{"compound": "tetragonal Au4NCl", "space_group": "I-4m2", "method": "PET-OMAD-S (machine-learned potential)", "wavenumber of the lowest-lying optical phonon at the Brillouin zone centre (negative if imaginary) [cm⁻¹]": 36.52}
{"compound": "cubic MnZnCo4S8", "space_group": "F-43m", "method": "DFT (PBE)", "formation energy per atom [eV per atom]": -0.50}
{"compound": "CsCl-type RhIn", "space_group": "Pm-3m", "method": "PBE+SOC", "DOS within ~0.2 eV of EF [states/eV per atom]": 0.573, "average Fermi velocity [10⁵ m/s]": 3.763}
{"compound": "rhombohedral Ga7AlP2As6", "space_group": "R3", "system": "(0001)-plane biaxial strain: -1.2%", "method": "PET-OMat-S+D3(BJ) (machine-learned potential)", "strain energy [meV per atom]": 2.680, "average in-plane normal stress (+ tensile, − compressive) [GPa]": -1.775}
{"compound": "Ba2SnRuO6", "space_group": "P4/mmm", "method": "SevenNet-l3i5 (machine-learned potential)", "cell volume per atom [Å^3/atom]": 14.1}
{"compound": "cubic Ti3NbN4", "space_group": "Pm-3m", "method": "WC", "cell volume per atom [Å^3/atom]": 9.8}
{"compound": "GaBCO", "system": "sheet, on the lattice of AlBCO", "method": "DFT (r2SCAN)", "remark": "doubtful", "electron affinity χ [eV]": 4.79}
{"compound": "tetragonal Ba2ZrTiO6", "space_group": "P4/mmm", "observed": "Ba2ZrTiO6 (alloy, Pm-3m): band gap 3.3 eV (diffuse reflectance)", "method": "hybrid DFT (HSE06)", "calculated band gap [eV]": 3.36}
{"compound": "MnP-type NiSi", "method": "DFT (r2SCAN)", "DOS within ~0.2 eV of EF [states/eV per atom]": 0.243}
{"compound": "monoclinic AgAlSSe", "space_group": "Cc", "method": "PET-OMat-S (machine-learned potential)", "cell volume per atom [Å^3/atom]": 23.3}
{"compound": "monoclinic Ge2Sb2SeTe4", "space_group": "Cm", "system": "+1.6% biaxial (001) strain at constant perpendicular cell length", "method": "DFT (PBEsol)", "strain energy [meV per atom]": 4.607, "average in-plane normal stress (+ tensile, − compressive) [GPa]": 1.645}
{"compound": "PbCdS2", "space_group": "P3m1", "system": "at 1 GPa", "method": "DFT (PBEsol)", "remark": "doubtful", "hole effective mass (harmonic mean over directions) [m₀]": 0.717}
{"compound": "tetragonal Cs2Sn2Cl3Br3", "space_group": "P-4m2", "method": "PBE+D3", "remark": "doubtful: it includes the strain energy of another functional's geometry", "formation energy per atom [eV per atom]": -1.62}
{"compound": "monoclinic Na2CoSnO4", "space_group": "C2/m", "method": "DFT (PBEsol)", "cell volume per atom [Å^3/atom]": 11.5}
{"compound": "monoclinic TiMo2VTe8", "space_group": "Pm", "system": "-3.6% biaxial (001) strain at constant perpendicular cell length", "method": "PBE+D3(BJ)", "DOS within ~0.4 eV of EF [states/eV per atom]": 0.480, "average in-plane normal stress (+ tensile, − compressive) [GPa]": -6.841}
{"compound": "orthorhombic SnGe2SeTe2", "space_group": "Imm2", "system": "(001)-plane biaxial strain: +2.4%", "method": "MACE-MPA-0 (machine-learned potential)", "cell volume per atom [Å^3/atom]": 29.1}
{"compound": "trigonal SiGe", "space_group": "P3m1", "system": "+2.25% [1-100]/[0001] shear strain", "method": "PET-OMAD-S (machine-learned potential)", "strain energy [meV per atom]": 1.389, "τ [GPa]": 0.919}
{"compound": "SnLaSbTe4", "system": "sheet", "method": "DFT (PBEsol)", "hole effective mass (harmonic mean over directions) [m₀]": 0.281}
{"compound": "tetragonal LaIrP", "space_group": "I4_1md", "system": "(110)-plane biaxial strain: -2.25%", "method": "rev-vdW-DF2", "cell volume per atom [Å^3/atom]": 20.4}
{"compound": "C15 ZrIr2", "method": "SCAN", "remark": "doubtful: it includes the strain energy of another functional's geometry", "formation energy per atom [eV per atom]": -0.87}
{"compound": "ZrSi3C2Ge2", "space_group": "R3m", "system": "at 16 GPa", "method": "GFN1-xTB (tight binding)", "DOS within ~0.2 eV of EF [states/eV per atom]": 0.516}
{"compound": "BaHfMoO6", "space_group": "F-43m", "method": "DFT (PBEsol)", "calculated min. direct gap [eV]": 1.379}
{"compound": "monoclinic InAlO3", "space_group": "Cc", "system": "uniaxial strain ε = +1.5% along [010]", "method": "PBE+D3", "remark": "doubtful", "hole effective mass (harmonic mean over directions) [m₀]": 8.120}
{"compound": "trigonal VSnS2Se2", "space_group": "P3m1", "method": "PBE+D3(BJ)", "formation energy per atom [eV per atom]": -0.57}
{"compound": "rhombohedral BiFeO3", "space_group": "R3c", "system": "at 10 GPa", "observed": "BiFeO3 (R3c) at ambient pressure: volume 12.36 Å³/atom (296 K, diffraction)", "method": "DFT (PBE)", "cell volume per atom [Å^3/atom]": 11.8}
{"compound": "orthorhombic BaSrAl8", "space_group": "Cmmm", "system": "uniaxial strain ε = +0.8% along [100]", "method": "SevenNet-0 (machine-learned potential)", "wavenumber of the lowest-lying optical phonon at the Brillouin zone centre (negative if imaginary) [cm⁻¹]": 34.67}
{"compound": "orthorhombic Ga3AlAs4", "space_group": "Pmm2", "system": "(100)-plane biaxial strain: -1%", "method": "GFN1-xTB (tight binding)", "wavenumber of the lowest-lying optical phonon at the Brillouin zone centre (negative if imaginary) [cm⁻¹]": 55.28}
{"compound": "cubic NiSi2", "space_group": "Fm-3m", "system": "(110)-plane biaxial strain: -1.6%", "method": "GFN1-xTB (tight binding)", "strain energy [meV per atom]": 1.925, "average in-plane normal stress (+ tensile, − compressive) [GPa]": -1.054}
{"compound": "Mn4SeTe3", "space_group": "P4mm", "method": "DFT (LDA)", "remark": "not the ground state", "net magnetization [μB per atom]": 0.72}
{"compound": "cubic AlP", "observed": "zone-centre TO phonon 54.6 meV, or 440 cm⁻¹ (300 K)", "method": "SevenNet-l3i5+D3(BJ) (machine-learned potential)", "remark": "without LO-TO splitting", "highest phonon wavenumber at q = 0 (without LO–TO splitting) [cm⁻¹]": 409}
{"compound": "tetragonal PbSe", "space_group": "I4/mmm", "observed": "PbSe (clausthalite, cubic, Fm-3m): density 8.1 g/cm³ (single crystal)", "method": "rVV10", "ρ_calc [g/cm^3]": 7.813, "avg. NN distance rNN [Å]": 3.116, "lattice constant a [Å]": 4.407, "length of lattice vector c [Å]": 6.263, "mean distance d_avg of the 3 nearest atoms from the Pb site [Å]": 3.116}
{"compound": "trigonal GaAl2B3As6", "space_group": "P3m1", "method": "DFT (r2SCAN)", "ρ_calc [g/cm^3]": 4.616, "avg. NN distance rNN [Å]": 2.199, "lattice constant a [Å]": 3.674, "length of lattice vector c [Å]": 18.64}